Calculated properties

- Au1 In1 Ti1 (#216): PBEsol theoretical band gap 0.4 eV
- Al1 Nb1 Ti1 W1 (#99), pressure: 5 GPa: revTPSS theoretical band gap 0.0 eV
- indium vanadate-III: PBE0 theoretical band gap 5.4 eV
- Au2 O1 P2 Se3 (#8): HISS theoretical band gap 0.0 eV
- V2AlZn5 (C222): HSE12s theoretical band gap 0.0 eV
- Cd1 S1 Se1 Zn1 (#160): r2SCAN theoretical band gap 1.3 eV; vs experiment: Cd0.5Zn0.5S0.5Se0.5 (wurtzite, P63mc): band gap 2.45 eV (film, 300 K, optical transmission)
- Mn1 Ni2 Pd1 (#123): r2SCAN theoretical band gap 0.0 eV
- Ba2 Ca2 O1 P2 (#139), in the unit cell of Ba$_{2}$Ca$_{2}$As$_{2}$O: WC theoretical band gap 0.6 eV